At the PBE+D3(BJ) level, InSbSe2Te (R3m) (remark: doubtful: the gap is so narrow that the bands may be inverted) shows a hole mass (harmonic mean over directions) of 0.450 m_e. According to DFT (PBEsol), Pd₂Au₃Bi₂Si₃ (P2/m, monoclinic) has a density of states within about 0.2 eV of the Fermi level of 0.320 states/eV per atom. At the SevenNet-0 (machine-learned potential) level, a free-standing 2D crystal of PbGeCTe (+2% biaxial strain in its plane) shows an energy relative to the unstrained cell of 9.240 meV/atom and a mean in-plane stress, positive in tension of 2.927 N/m. According to DFT (PBEsol), Fe2CuPtB4 (Pm) has a density of 9.963 g/cm³, a mean distance to the nearest neighbour of 1.963 Å, a lattice constant a of 4.031 Å, a lattice constant b of 3.049 Å, a lattice constant c of 5.621 Å and a β of the conventional cell of 93.83 °. At the PET-OMat-S (machine-learned potential) level, CoPt₄Ni₃ (P4mm, tetragonal) shows a lowest optical phonon at the zone centre (negative if imaginary) of 83.94 cm⁻¹. At the DFT (PBEsol) level, HfTi₃O₈ (Cm, monoclinic) (+2.4% shear strain between [001] and [010]) shows an energy relative to the unstrained cell of 1.055 meV/atom and a shear stress of 1.130 GPa. At the hybrid DFT (HSE06) level, a sheet of InScSTe2 (-2% biaxial strain in its plane) (remark: doubtful) shows an ionization energy of 5.00 eV. According to MACE-MPA-0 (machine-learned potential), CuWO₃ (Pm3̄m, cubic) has a bulk modulus of 200 GPa. According to HSE06@PBE, fluorite CdF2 (Fm-3m) has a calculated smallest direct gap of 5.501 eV. In the lab, it shows a smallest direct gap of 8.7 eV. According to DFT (r2SCAN), Ge₃Si₂C (I4̄m2, tetragonal) has a volume of 18.0 Å³ per atom. At the MACE-MPA-0+D3(BJ) (machine-learned potential) level, GaScO₃ (P3m1, trigonal) shows a volume of 11.9 Å³ per atom. According to SevenNet-l3i5 (machine-learned potential), MgCdZn₂S₄ (P3m1, trigonal) (-0.75% uniaxial strain along [11-20]) has a volume of 22.3 Å³ per atom. At the DFT (PBE) level, InAlSb₂ (P3m1, trigonal) shows a calculated band gap of 0.45 eV. According to MACE-MPA-0 (machine-learned potential), CrMoN₂ (P3m1, trigonal) has a lowest optical phonon at the zone centre (negative if imaginary) of 114.6 cm⁻¹. According to DFT (PBEsol), Ta2V3MoC6 (P3m1) has a density of states within about 0.4 eV of the Fermi level of 0.465 states/eV per atom. According to PBE0@PBE, AuTeI (P2₁/c, monoclinic) (-3% biaxial strain in the (010) plane) has a calculated smallest direct gap of 1.804 eV. In experiments on unstrained AuTeI (P21/c), the optical gap is 0.9 eV (approximate value, spectral reflectance).